Computed values

We ran HSE06 on orthorhombic PbZn₂O₃ (space group Immm) and found that its calculated lowest direct band-gap energy E_dir is 2.899 eV, its harmonic mean of the directional hole effective masses is 0.717 m_e, its G_VRH is 49.93 GPa, its isotropic Young's modulus in the Voigt–Reuss–Hill (VRH) scheme is 133.4 GPa, its polycrystalline Poisson's ratio ν (Hill average) is 0.336 and its longitudinal sound velocity vl (polycrystalline) is 4.886 km/s. When TiV5C4 (space group P4/m) is calculated with HSE06, the mean density of states in a window of roughly ±0.2 eV centred on EF is 0.360 states/eV per atom. When tetragonal LiAgAlInS₄ (space group I4̄) (+2.25% shear deformation between [001] and [100]) is calculated with HSE06, the calculated bandgap energy is 3.00 eV. We ran r2SCAN on Cs4KCuO2Se (space group P4/mmm) and found that its unit-cell parameter a is 5.959 Å, its unit-cell edge length c is 8.778 Å, its density is 3.970 g/cc and its ⟨dNN⟩ is 2.635 Å. We ran HSE06 on TiWCSi (space group R3m) (-1.2% biaxial strain in the (0001) plane) and found that its mean density of states in a window of roughly ±0.2 eV centred on EF is 0.603 states/eV per atom and its mean Fermi velocity ⟨vF⟩ is 4.764 10⁵ m/s. When orthorhombic SiSSe (space group Pmm2) is calculated with r2SCAN, the calculated bandgap energy is 0.94 eV. When cubic VGaF₃ (space group Pm3̄m) ((001) plane strained biaxially by +2%) is calculated with r2SCAN, the magnetic moment is 0.00 Bohr magnetons per atom. When CoNi2Al3 (space group P-3m1) is calculated with AM05, the mean density of states in a window of roughly ±0.2 eV centred on EF is 0.645 states/eV per atom. We ran SevenNet-l3i5 (machine-learned potential) on tetragonal Rb₂MoOCl₅ (space group I4mm) ((110) plane strained biaxially by +1%) and found that its mean atomic volume is 29.7 Å³/atom. We ran AM05 on tetragonal TiNb₂Al (space group P4₂/mmc) and found that its calculated bandgap energy is 0.00 eV. We ran rSCAN on monoclinic TiPtS₂Te₂ (space group P2/m) and found that its mean density of states in a window of roughly ±0.2 eV centred on EF is 0.266 states/eV per atom. When rhombohedral HgO (space group R3m) is calculated with r2SCAN, the density is 10.23 g/cc, the ⟨dNN⟩ is 2.231 Å, the unit-cell parameter a is 3.807 Å and the average nearest-neighbor distance at the 4-coordinate Hg site is 2.278 Å. Measurements on HgO (Pnma) find a density of 11.14 g/cm³ (293 K, red form). We ran PBEsol+SOC on cubic MnFeRhGe (space group F4̄3m) and found that its mean density of states in a window of roughly ±0.2 eV centred on EF is 0.643 states/eV per atom, its highest spin magnetic moment among all atomic sites is 2.981 μB and its maximum absolute m_orb over all atomic sites is 0.027 μB. When TaNb2WS8 (space group Imm2) (on the lattice of TaNb2WSe8) is calculated with rev-vdW-DF2, the mean density of states in a window of roughly ±0.4 eV centred on EF is 0.611 states/eV per atom. When tetragonal Ti₂Co (space group I4/mmm) (uniaxial strain ∥ [110]: +1.2%) is calculated with r2SCAN, the calculated bandgap energy is 0.00 eV. As measured, unstrained Ti2Co (Fd-3m) has a band gap of 0 eV (a metal, no gap). When tetragonal W₆PtCu (space group P4/mmm) is calculated with MACE-MPA-0 (machine-learned potential), the formation energy per atom is 0.13 eV per atom. When PdNiSn4 (space group P4/mmm) (+2.25% uniaxial strain along [001]) is calculated with r2SCAN, the mean density of states in a window of roughly ±0.2 eV centred on EF is 0.390 states/eV per atom, the strain energy is 3.252 meV per atom and the σ_uniaxial (tensile > 0) is 2.159 GPa. We ran N12 on SrRhIrGe2 (space group I-4m2) (+1% biaxial strain in the (110) plane) and found that its mean density of states in a window of roughly ±0.2 eV centred on EF is 0.303 states/eV per atom, its strain energy is 2.258 meV per atom and its average in-plane stress (σxx + σyy)/2 (tensile > 0) is 2.176 GPa. We ran r2SCAN+rVV10 on MoO3 (space group Cmcm) (-1.6% biaxial strain in the (100) plane) and found that its longest O bond length in the first coordination shell is 1.917 Å and its εzz (z normal to the (100) plane) is 0.256 %. We ran BEEF-vdW on EuAg2Ga2 (space group I4/mmm) and found that its mean atomic volume is 22.3 Å³/atom. When tetragonal In₄Ga₂P₃As₃ (space group P4̄m2) is calculated with r2SCAN, the conduction-band effective mass is 0.05 m_e. When rhombohedral AsTe₂ (space group R3̄m) is calculated with HSE06+D3(BJ), the mean atomic volume is 25.5 Å³/atom. When BaYLiS3 (space group P21/m) is calculated with PBEsol (remark: doubtful), the harmonic mean of the directional hole effective masses is 1.004 m_e. When CaPdSi2Ge (space group I4mm) (on the lattice of CaPdGa2Ge) is calculated with HSE06, the calculated bandgap energy is 0.00 eV. When trigonal Sn₂ZrS₄Te₂ (space group P3̄m1) (at 2 GPa) is calculated with rev-vdW-DF2, the mean density of states in a window of roughly ±0.2 eV centred on EF is 0.392 states/eV per atom. When monoclinic Rh₅Ge (space group C2/m) (at 3 GPa) is calculated with r2SCAN, the unit-cell parameter a is 4.649 Å, the lattice parameter b is 8.090 Å, the unit-cell edge length c is 4.622 Å, the density is 11.89 g/cc, the ⟨dNN⟩ is 2.665 Å and the shortest center-to-vertex distance in the Ge coordination polyhedron is 2.664 Å. When monoclinic SnGe₄SiN₈ (space group Pm) is calculated with HSE06@PBE, the calculated lowest direct band-gap energy E_dir is 3.358 eV. We ran PBEsol on Mn2NiPdAl4 (space group Pmmm) (+1.5% biaxial strain in the (001) plane) and found that its mean atomic volume is 13.0 Å³/atom. When monoclinic V₂Mn₂C₃ (space group C2/m) is calculated with PBEsol, the magnetic moment is 0.21 Bohr magnetons per atom. When orthorhombic CaZrO3 (space group Pnma) is calculated with r2SCAN, the mean atomic volume is 13.0 Å³/atom. As measured, CaZrO3 (Pnma) has a volume of 12.87 Å³/atom (diffraction). When trigonal KAg₃CdC₆N₆ (space group P312) is calculated with PBEsol (remark: without LO-TO splitting), the highest Γ-point phonon frequency is 2205 cm⁻¹. As measured, KAg3CdC6N6 (P312) has a highest zone-centre phonon of 2167 cm⁻¹ (295 K, Raman spectroscopy). When rhombohedral Au₄B (space group R3̄m) is calculated with r2SCAN, the density is 16.27 g/cc, the ⟨dNN⟩ is 2.349 Å, the unit-cell parameter a is 6.057 Å, the unit-cell edge length c is 15.39 Å and the average first-shell bond length around the Au site is 2.693 Å.